DFT results

We ran HSE on OsSrCs$_{2}$O$_{6}$ (space group Fm$\bar{3}$m) and found that its theoretical E$_{gap}$ is 2.37 eV.

When GaInP$_{2}$ (space group R3m) is calculated with GGA-PBEsol (remark: without LO-TO splitting), the maximum zone-center phonon frequency (no LO-TO splitting) is 365 cm⁻¹. Experimentally, GaInP2 (alloy, F-43m) has a highest zone-centre phonon of 372 cm⁻¹ (infrared transmission).

We ran GGA-PBEsol on AuYSe$_{2}$ (space group R$\bar{3}$m) and found that its incompressibility is 50 GPa.

We ran GGA-PBEsol on SnPd$_{5}$P (space group P4/mmm) and found that its basal-plane ρ$_{e}$-ph at 300 K is 19.42 micro-ohm cm, its ρ$_{ph}$(300 K) along c is 16.18 micro-ohm cm, its λ is 0.316 and its electronic MFP λ$_{e}$ (T = 300 K) is 9.455 nm.